First-principles data

Ti-Ir-Au compound Ti₆IrAu (space group Pm3̄, no. 200); GGA-PBEsol; formation energy -0.50 eV per atom
B2 In1 N3 (space group Fmm2, no. 42); MACE-MPA-0 (machine-learned potential) (remark: doubtful: it includes the strain energy of another functional's geometry); formation energy -0.52 eV per atom
Sr3SnTi2O9 (space group P4/mmm); r²SCAN (remark: doubtful: it includes the strain energy of another functional's geometry); formation energy -3.15 eV per atom
Al1 As1 Ga1 Sb1 (space group R3m, no. 160); LDA; formation energy -0.28 eV per atom
strontia (space group P6₃/mmc, no. 194), input structure in space group P63/mmc; PBE+D4; formation energy -2.72 eV per atom [lab value: SrO (Fm-3m): formation enthalpy -590.6 kJ/mol (298.15 K)]
Li₂AgF₃ (lithium silver fluoride) (space group C2/m, no. 12); GGA-PBE; formation energy -2.22 eV per atom
CaSi6N8 (space group Imm2); GGA-PBE (remark: doubtful: it includes the strain energy of another functional's geometry); formation energy -1.00 eV per atom
Si3C (space group P3m1); r²SCAN+rVV10; formation energy 0.28 eV per atom
Ga2Al2N3As (space group Pm); GGA-PBEsol; formation energy -0.58 eV per atom
La₂ScAlO₆ (lanthanum scandium aluminum oxide) (space group P4/mmm, no. 123); r²SCAN; formation energy -3.67 eV per atom
Cl1 In2 P1 Pd3 (space group R3m, no. 160); GGA-PBEsol; formation energy -0.46 eV per atom
MgBe₂As₂ (magnesium beryllium arsenide) (space group P3̄m1, no. 164); MACE-MPA-0 (machine-learned potential); formation energy -0.32 eV per atom
cubic perovskite NdAlO3 (space group Pm-3m); GGA-PBEsol (remark: not the ground state); formation energy -3.34 eV per atom [lab value: NdAlO3 (perovskite, R-3c): formation enthalpy -1794.1 kJ/mol, or -3.7189 eV/atom (298 K)]
YAgF₄ (yttrium silver fluoride) (space group R3̄m, no. 166); SevenNet-0 (machine-learned potential); formation energy -3.02 eV per atom
Ba₂TiVS₆ (barium titanium vanadium sulfide) (space group P3̄m1, no. 164); PET-OMat-S (machine-learned potential); formation energy -1.51 eV per atom
C1 Nb2 Si1 (space group Pmmn, no. 59); GGA-PBE; formation energy -0.37 eV per atom
LuScSi2O7 (space group C2); GGA-PBE; formation energy -3.19 eV per atom
Pt2GeSi (space group Pmc21); GGA-PBE (remark: doubtful: it includes the strain energy of another functional's geometry); formation energy -0.51 eV per atom
titanium(IV) sulfide (space group P6₃mc, no. 186); PET-OMAD-S (machine-learned potential) (remark: doubtful: it includes the strain energy of another functional's geometry); formation energy -1.36 eV per atom [lab value: TiS2 (hexagonal, P-3m1): formation enthalpy -407.1 kJ/mol, or -1.406 eV/atom (298 K)]
Mn-Pt-Ni compound MnPtNi₆ (space group P4/mmm, no. 123); WC (remark: doubtful: it includes the strain energy of another functional's geometry); formation energy -0.05 eV per atom
SrCaCd₂O₄ (strontium calcium cadmium oxide) (space group P4/mmm, no. 123); MACE-MPA-0 (machine-learned potential); formation energy -1.86 eV per atom
ordered Sn₀.₇₅Ge₀.₂₅O (space group Cm, no. 8); LDA; formation energy -1.45 eV per atom
Zr₃O (zirconium oxide) (space group R3̄c, no. 167); GGA-PBE; formation energy -1.42 eV per atom
rock-salt gallium(III) arsenide (space group Fm3̄m, no. 225); PBE+D3(BJ); formation energy -0.05 eV per atom [lab value: GaAs (F-43m): formation enthalpy -17.7 kcal/mol (298 K)]
Au-Al compound Au₅Al (space group R32, no. 155); GGA-PBEsol; formation energy -0.16 eV per atom
hexagonal WO3 (space group P6/mmm); WC; formation energy -2.19 eV per atom [lab value: WO3 (P21/c): formation enthalpy -842.9 kJ/mol]
PbZnTe₂ (lead zinc telluride) (space group R3m, no. 160); PET-OMAD-S (machine-learned potential); formation energy -0.23 eV per atom
Cs2Te (space group Fm-3m); LDA; formation energy -1.19 eV per atom [lab value: Cs2Te (Pnma): formation enthalpy -363 kJ/mol (at 298.15 K, by solution calorimetry)]
Li-Pt-In compound LiPtIn₂ (space group Fm3̄m, no. 225); LDA (remark: doubtful: it includes the strain energy of another functional's geometry); formation energy -0.56 eV per atom
Ta2Nb2AsN3 (space group C2); PET-OMAD-S (machine-learned potential); formation energy -0.78 eV per atom
SrGa3 (space group Pm-3m); GGA-PBEsol; formation energy -0.21 eV per atom
Li₂TaNbO₆ (lithium tantalum niobium oxide) (space group P4/m, no. 83); MS2 (remark: doubtful: it includes the strain energy of another functional's geometry); formation energy -2.56 eV per atom